Computed values

We ran DFT-r2SCAN on the (010) facet of NiPt6Co2 [Fmmm] (thickness t = 11.2 Å) and found that its calculated band-gap energy is 0.00 eV.
We ran HISS+SOC on HgK2SeTe [P21/m] and found that its calculated band-gap energy is 1.75 eV.
When a film, in (001) orientation, of NbTa4C5 (approximately 9 Å thick) is calculated with HISS, the calculated band-gap energy is 0.00 eV.
When AlRu2W [P4/mmm] is calculated with vdW-DF2, the calculated band-gap energy is 0.00 eV.
When Al4Ru5Cr [P4/mmm] is calculated with PBEsol+DMFT, the calculated band-gap energy is 0.00 eV.
When the (100) facet of SnPt5 [C2/m] (thickness t = 16.7 Å) is calculated with r2SCAN+SOC, the calculated band-gap energy is 0.00 eV.
We ran rev-vdW-DF2 on the (010) facet of K3F2Br [Immm] (thickness t = 13.1 Å) and found that its calculated band-gap energy is 3.46 eV.
We ran DFT-HSE06 on the (10-10) surface of Be2Re [P63/mmc] (3.8 Å film) and found that its calculated band-gap energy is 0.00 eV.
We ran DFT-r2SCAN on the (10-10) facet of InNi3 [P63/mmc] (thickness t = 4.6 Å) and found that its calculated band-gap energy is 0.00 eV. As measured, bulk InNi3 (P63/mmc) has a band gap of 0 eV (a metal, no gap).
When Nb2Ti2CN3 [P4/mmm] is calculated with HISS, the calculated band-gap energy is 0.00 eV.
When the (001) surface of rock-salt KBr [Fm-3m] (13.1 Å film) is calculated with DFT-HSE06, the calculated band-gap energy is 5.50 eV. In the lab, bulk KBr (Fm-3m) shows a band gap of 7.3 eV (300 K).
When Sn6Co4Y [I-42m] is calculated with DFT-r2SCAN, the calculated band-gap energy is 0.00 eV.